First-principles data

## Sr2Nb5O9 (space group P4/mmm)
r2SCAN+rVV10 results
atomic volume: 12.9 Å³ per atom
experiment: volume 12.91 Å³/atom (293 K, diffraction)